Computed values

compound & space group & case & functional & remark & result & experiment \\
\hline
LaGa4 & I4/mmm & - & r2SCAN & - & resistivity times mean free path, ρλ (along c) 38.47 10⁻¹⁶ Ω m² & - \\
CaY2Pt3 & P4/mmm & - & LDA & - & density of states within about 0.4 eV of the Fermi level 0.450 states/eV per atom & - \\
WC-type NbN & P-6m2 & +1.2% shear strain between [11-20] and [0001] & HSE06 & - & computed band gap 0.00 eV & unstrained NbN (Fm-3m): band gap = 0 eV (a metal, no gap) \\
NaAlSe2 & C2 & -1.2% uniaxial strain along [010] & PBEsol & - & static dielectric constant 4.8 & - \\
MgZnSeTe & R3m & +0.8% biaxial strain in the (0001) plane & DSH & - & computed smallest direct gap 2.861 eV & - \\
MgScAu2Si2 & P-6m2 & - & PBEsol & without LO-TO splitting & highest zone-center phonon frequency 341 cm-1 & - \\
CuCdHgAs2O8 & P1 & - & r2SCAN & - & highest zone-centre vibration of the computed cell 846.6 cm⁻¹; largest spin moment on one atom 0.690 μB & - \\
Al3AsSb2 & P3m1 & P = 2 GPa & DD-PBE0 & - & computed smallest direct gap 0.941 eV & - \\
Zr4C2SSe & P-6m2 & - & r2SCAN & - & resistivity from phonons at 300 K (in the basal plane) 13.74 μΩ cm; resistivity from phonons at 300 K (along c) 33.26 μΩ cm; electron-phonon coupling constant λ 0.145; electrons' mean free path at 300 K 20.43 nm & - \\
MoFeIr2 & I-4m2 & - & RPA@PBEsol & doubtful: it includes the strain energy of another functional's geometry & formation energy -0.13 eV/atom & - \\
MgHg4S3Te2 & I-4m2 & - & PET-OMat-S (machine-learned potential) & - & lowest optical phonon at the zone centre (negative if imaginary) 21.18 cm⁻¹ & - \\
ScSbSe3 & P21/m & uniaxial strain ε = -2% along [100] & rVV10 & - & computed smallest direct gap 0.943 eV & - \\
CdTiTa & P4/nmm & - & PBEsol & - & bulk modulus 116 GPa & - \\
GaAsS3Se & P1 & - & r2SCAN & - & volume 25.2 Å³/atom & - \\
LaSnC & P4/nmm & - & HISS+SOC & - & computed band gap 0.00 eV & - \\
Ta2Ru2CN & Pm & - & PBEsol & - & bulk modulus 229 GPa & - \\
MgZrF6 & Fm-3m & - & SCAN & - & computed band gap 7.61 eV & - \\
MoNiAl & P-6m2 & - & r2SCAN & doubtful & volume 13.6 Å³/atom & - \\
Pd6CuAu2Zn3 & Cmmm & - & MACE-MPA-0 (machine-learned potential) & - & transverse speed of sound in a polycrystal 1.955 km/s; elastic Debye temperature 264.7 K & - \\
LaCu3 & R-3m & lattice fixed to that of SrCu3 & r2SCAN+SOC & - & density of states within about 0.2 eV of the Fermi level 0.681 states/eV per atom; mean Fermi velocity 4.297 10⁵ m/s & - \\
Sn2PtS4Se2 & C2/m & +1% biaxial strain in the (100) plane, other dimensions held & evGW@r2SCAN & - & computed smallest direct gap 2.199 eV & - \\
SiGe & R-3m & ε_biax = +3% in the (11-20) plane & Tersoff (force field) & - & lowest optical phonon at the zone centre (negative if imaginary) 83.41 cm⁻¹ & - \\
CuAuSn & I4/mmm & - & AM05 & - & volume 17.7 Å³/atom & - \\
Mg3NBi & Pm-3m & - & AM05 & - & mean electron effective mass 0.20 m_e & - \\
InAlS2 & Ima2 & - & LDA & - & hole mass (harmonic mean over directions) 0.459 m_e & - \\
RhPt5 & C2/m & - & PBEsol & - & elastic Debye temperature 280.7 K & - \\
Hf4AlSnC2 & P-6m2 & - & PET-OMAD-S (machine-learned potential) & - & volume 16.6 Å³/atom & - \\
LaTaSbO & P4/nmm & - & PBEsol+SOC & - & density of states within about 0.2 eV of the Fermi level 0.574 states/eV per atom & - \\
LiYCl4 & C2/m & - & PET-OMat-S+D3(BJ) (machine-learned potential) & - & volume 24.6 Å³/atom & - \\
Hf2Ge & I4/mcm & -1% uniaxial strain along [110] & optB88-vdW & - & computed band gap 0.00 eV & unstrained Hf2Ge (I4/mcm): band gap = 0 eV (metallic, no gap) \\
Ti2Se & P63/mmc & - & PET-OMAD-S (machine-learned potential) & without LO-TO splitting & highest zone-center phonon frequency 328 cm-1 & - \\
CuSi2P3 & Imm2 & - & r2SCAN & - & bulk modulus 106 GPa & - \\